Computed values

* Mg2SiO4 [Cmc21]: HSE06 calculated smallest valence-to-conduction band gap at the same k-point 6.730 eV; vs measured: Mg2SiO4 (forsterite, Pnma): band gap 8.8 eV (298 K, approximate value)
* AlGe<sub>2</sub>LaPt [I4mm, No. 107]: HSE06 calculated E<sub>gap</sub> 0.00 eV
* Au<sub>2</sub>Pt [Immm, No. 71]: r²SCAN electron-phonon resistivity at 300 K 2.9 μΩ·cm
* Hf<sub>2</sub>S<sub>3</sub>Se<sub>3</sub>Ti [P3m1, No. 156]: rVV10 cell volume per atom 23.2 Å³/atom
* alpha-germanium monotelluride [R3m, No. 160], (0001)-plane biaxial strain: +1%, cell clamped out of plane: BLYP calculated E<sub>gap</sub> 0.67 eV; vs measured: unstrained GeTe (distorted rock salt, R3m): band gap 0.6 eV
* In3GaSe4 [R3m]: MACE-MPA-0+D3(BJ) (machine-learned potential) Voigt–Reuss–Hill shear modulus 15.49 GPa, VRH Young's modulus 39.08 GPa, C<sub>11</sub> 70.26 GPa, C<sub>12</sub> 26.01 GPa, C<sub>13</sub> 8.44 GPa, C<sub>33</sub> 37.61 GPa
* AlAs<sub>3</sub>Ga<sub>2</sub>InSb [Cm, No. 8], (100) in-plane biaxial strain of +1%: r²SCAN calculated smallest valence-to-conduction band gap at the same k-point 0.510 eV
* RhSn<sub>2</sub> [Fm-3m, No. 225], (001)-plane biaxial strain: +2%, cell clamped out of plane: r²SCAN lowest optical phonon frequency at Γ (imaginary shown as negative) 124.7 cm-1
* Pb<sub>3</sub>Sn<sub>2</sub>Te<sub>6</sub>Zn [C2/m, No. 12]: r²SCAN formation enthalpy -0.35 eV/atom
* BeCdSeTe<sub>3</sub>Zn<sub>2</sub> [Pm, No. 6], at 8 GPa: r2SCAN+D3(BJ) cell volume per atom 23.7 Å³/atom
* SnTi<sub>2</sub> [P6<sub>3</sub>/mmc, No. 194], (0001) in-plane biaxial strain of -1.5%: PBEsol lowest optical phonon frequency at Γ (imaginary shown as negative) 45.94 cm-1
* AsBrCaSr [R3m, No. 160]: PET-MAD-S 1.6+D3(BJ) (machine-learned potential) (remark: without LO-TO splitting) ω<sub>max</sub>(Γ) 209 cm-1